Simulation summary

* cubic Ni3Pd in Fm-3m, at a pressure of 8 GPa: DFT-PBE lowest optical phonon at the zone centre (negative if imaginary) 183.6 cm⁻¹
* rhombohedral YAlO3 in R32: DFT (LDA) (remark: doubtful) hole mass (harmonic mean over directions) 1.692 m_e
* WSSe, two-dimensional (2D) nanosheet, -2.4% equibiaxial in-plane strain: Stillinger-Weber (force field) energy relative to the unstrained cell 17.05 meV/atom, mean in-plane stress, positive in tension -4.021 N/m
* orthorhombic HfWCo in Fmmm, (100) plane strained biaxially by +1.5%, remaining dimensions unchanged: CHGNet 0.3.0 (machine-learned potential) energy relative to the unstrained cell 9.954 meV/atom, mean in-plane stress, positive in tension 6.913 GPa
* rhombohedral InScZnO4 in R3m: DFT (LDA) elastic Debye temperature 459.8 K
* rhombohedral ordered Ga1.5Al0.5O3 in R3: MACE-MPA-0 (machine-learned potential) bulk modulus 211 GPa
* wurtzite AlN in P63mc, +2% strain along [0001], no Poisson relaxation: DFT-PBEsol (remark: without LO-TO splitting) highest zone-center phonon frequency 689 cm⁻¹ [measured: AlN (F-43m): highest zone-centre phonon 646 cm⁻¹ (film, infrared spectroscopic ellipsometry)]
* monoclinic La2Mn3Ir3Ge4 in P2/m, (001) plane strained biaxially by +1.5%, remaining dimensions unchanged: DFT-PBE calculated band gap 0.0 eV
* SiGe in R3m, +0.5% biaxial strain in the (0001) plane: DFT-r2SCAN energy relative to the unstrained cell 0.681 meV/atom, mean in-plane stress, positive in tension 1.015 GPa
* monoclinic Ir2PtPdSi4 in Pm: DFT (LDA) density of states within about 0.2 eV of the Fermi level 0.153 states/eV per atom
* HfTiN2 in P-6m2: PW91 formation energy -1.7 eV per atom
* InAl2N3 in P63mc: DFT-r2SCAN (remark: without LO-TO splitting) highest zone-center phonon frequency 860 cm⁻¹
* Ba2MgCl4I2 in I4/mmm: DFT-PBE volume 39 Å³ per atom
* LaAl4 in I4/mmm, on the lattice of SrAl4: DFT-PBE resistivity times mean free path, ρλ (along c) 10.90 10⁻¹⁶ Ω m²
* fluorite-type PtAl2, biaxial ε∥ = +1%, (001) plane: DFT-PBEsol volume 17 Å³ per atom [measured: unstrained PtAl2 (Fm-3m): volume 17.20 Å³/atom (diffraction)]
* filled skutterudite CeFe4P12 in Im-3: DFT-PBE (remark: doubtful: the gap is so narrow that the bands may be crossed or inverted) calculated smallest direct gap 0.614 eV [measured: optical gap 0.23 eV (filled skutterudite, optical)]